| Crystal | Symmetry | Case | Method | Remark | Result | lab value |
|---|---|---|---|---|---|---|
| orthorhombic yttrium indium oxide | - | - | HSE06 | without LO-TO splitting | highest zone-center phonon 641 cm⁻¹ | YInO3 (P63cm): highest zone-centre phonon = 611 cm⁻¹ (powder, 295 K, Raman) |
| Hg4In5Te | C2/m | - | r2SCAN | - | volume 27.9 Å³ per atom | - |
| BaCdSbP | I4/mmm | - | HSE06 | - | calculated band gap 0.00 eV | - |
| TiMo(PO4)3 | R-3 | - | r2SCAN | - | density 3.08 g/cm³; energy above competing phases 23 meV/atom; cohesive energy 5.69 eV/atom | - |
| VW2B4 | Immm | - | r2SCAN | - | calculated band gap 0.00 eV | - |
| Cu3GaTe4 | I-42m | - | r²SCAN+rVV10 | - | formation energy -0.19 eV per atom | - |
| Tb2FeCo2 | Immm | - | r2SCAN | 4f moments left out | largest atomic moment 2.76 μB; magnetisation 0.00 T; size of the spin polarisation at Fermi level 0.00 %; lead of parallel spins over the best other order -44 meV per magnetic atom | - |
| bcc molybdenum | - | spin-orbit: if heavy | phonons alone in r²SCAN, at 300 K | - | phonon-limited resistivity at 300 K in r2SCAN, with any correction for spin-orbit coupling 5.47 μΩ cm; mean free path of electrons at 300 K in r2SCAN, with any correction for spin-orbit coupling 13.1 nm | - |
| Ba4Zn3Ga5 | P-6m2 | - | r2SCAN | - | formation energy -0.42 eV per atom | - |
| RaAl2O4 | P6322 | - | r2SCAN | - | shear modulus 48 GPa; Young's modulus 124 GPa | - |
| Ru3Rh7 | P-6m2 | - | r2SCAN | - | magnetic moment 0.00 μB per atom | - |
| Ta3Ru4Cu | Pmmm | - | r2SCAN | - | shear modulus 96 GPa; Young's modulus 257 GPa | - |